DFT results

Task: estimate the PBE0@PBE result for Zr₃N₂O₃ in Cmcm (+1% uniaxial strain along [001], other dimensions held).
Answer: theoretical smallest direct gap 5.176 eV

Task: estimate the MACE-MPA-0 (machine-learned potential) result for TiTaN₂ in P6̄.
Answer: volume 11 Å³/atom

Task: estimate the DFT-PBEsol result for Cs2SnSe3 in C2/m.
Answer: volume 39 Å³/atom
As measured, it has a volume of 41.20 Å³/atom (diffraction).

Q: What does GW (G0W0@PBE) give for Hf₂SrBaO₆ in P4/mmm (at 12 GPa)?
A: The theoretical smallest direct gap is 5.492 eV.

Task: estimate the WC result for ordered BeSe₀.₂₅S₀.₇₅ in P4̄3m.
Answer: theoretical smallest direct gap 2.507 eV

Q: What does PET-OMAD-S+D3(BJ) (machine-learned potential) give for ordered Ge₁.₅Si₁.₅N₄ in Pm?
A: The volume is 11 Å³/atom.

Task: estimate the r2SCAN0 result for In2AlN3 in C2/m.
Answer: theoretical band gap 2.9 eV

Q: What does MACE-MPA-0 (machine-learned potential) give for ZnFeMn₂C in P4/mmm (+1.6% uniaxial strain along [001], other dimensions held)?
A: The energy relative to the unstrained cell is 3.116 meV/atom and the uniaxial stress, positive in tension is 5.323 GPa.

Task: estimate the MACE-MPA-0 (machine-learned potential) result for WMoO6 in P4mm (at 6 GPa).
Answer: volume 14 Å³/atom

Q: What does CHGNet 0.3.0 (machine-learned potential) give for TaSTe in F-43m (remark: doubtful: the cell is unstable against strain in DFT)?
A: The shear modulus (Hill average) is 4.54 GPa, the Young's modulus (Hill average) is 12.78 GPa, the elastic constant C11 is 28.16 GPa, the elastic constant C12 is 20.86 GPa, the elastic constant C44 is 5.25 GPa and the Poisson's ratio (Hill average) is 0.408.

Q: What does DFT-PBEsol give for Ni₁₂PtFeMn₂ in Pmmm (+2% biaxial strain in the (010) plane)?
A: The longest distance from Fe to its first shell of neighbours is 2.542 Å and the strain normal to the (010) plane is -2.420 %.

Q: What does DFT-PBEsol give for TiNbCuAl5 in P4/mmm (-2% biaxial strain in the (001) plane)?
A: The density of states within about 0.2 eV of the Fermi level is 0.652 states/eV per atom, the energy relative to the unstrained cell is 11.39 meV/atom and the mean in-plane stress, positive in tension is -6.194 GPa.

Task: estimate the DFT-PBEsol result for Sn₂V in Fddd (+1.6% uniaxial strain along [010], other dimensions held).
Answer: density of states within about 0.4 eV of the Fermi level 0.706 states/eV per atom, energy relative to the unstrained cell 2.751 meV/atom and uniaxial stress, positive in tension 2.822 GPa

Q: What does PET-MAD-S 1.6 (machine-learned potential) give for MgSiAs2 in R-3m (remark: without LO-TO splitting)?
A: The highest zone-center phonon is 317 cm-1.

Q: What does MACE-MPA-0 (machine-learned potential) give for WMo3N4 in P-6m2 (-1.5% uniaxial strain along [0001])?
A: The energy relative to the unstrained cell is 5.332 meV/atom and the uniaxial stress, positive in tension is -11.45 GPa.

Task: estimate the DFT-r2SCAN result for SnTiSrBaO₆ in I4̄.
Answer: electron effective mass 0.61 m_e

Q: What does DFT (LDA) give for Au₂Ti in I4/mmm (+1.6% biaxial strain in the (001) plane)?
A: The magnetic moment is 0.0 μB/atom.

Task: estimate the DFT-PBE result for ordered MnS₀.₅Se₀.₅ in P3m1 (remark: not the ground state).
Answer: volume 25 Å³/atom

Task: estimate the GFN1-xTB (tight binding) result for BiSe in F4̄3m.
Answer: volume 38 Å³/atom
In the lab, BiSe (Fm-3m) shows a volume of 26.87 Å³/atom (diffraction).

Task: estimate the Stillinger-Weber (force field) result for ordered HgTe₀.₂₅Se₀.₇₅ in P4̄3m (+1% biaxial strain in the (001) plane).
Answer: volume 30 Å³/atom

Task: estimate the DFT (LDA) result for AlP in P6₃mc (on the lattice of AlAs) (remark: without LO-TO splitting).
Answer: highest zone-center phonon 385 cm-1

Q: What does optB88-vdW give for Mo₃WSeTe₇ in P3m1?
A: The theoretical band gap is 0.5 eV.

Q: What does DFT-PBE give for ordered In₀.₅Ga₀.₅N in Cm (+1.6% uniaxial strain along [100])?
A: The lattice constant a is 12.69 Å, the lattice constant b is 3.379 Å, the lattice constant c is 5.916 Å, the density is 6.333 g/cm³, the mean distance to the nearest neighbour is 2.028 Å and the shortest distance from In to its first shell of neighbours is 2.137 Å.

Task: estimate the DFT-r2SCAN result for GeInSbSe4 in I-4m2 (remark: doubtful: it includes the strain energy of another functional's geometry).
Answer: formation energy -0.3 eV/atom